First-principles data

[HISS+SOC] LiBiF6 in P312: volume = 13.3 Å³ per atom [measured: LiBiF6 (R-3): volume 13.55 Å³/atom (diffraction)]
[LDA] K2SICl3Br2 in #42: volume = 27.0 Å³ per atom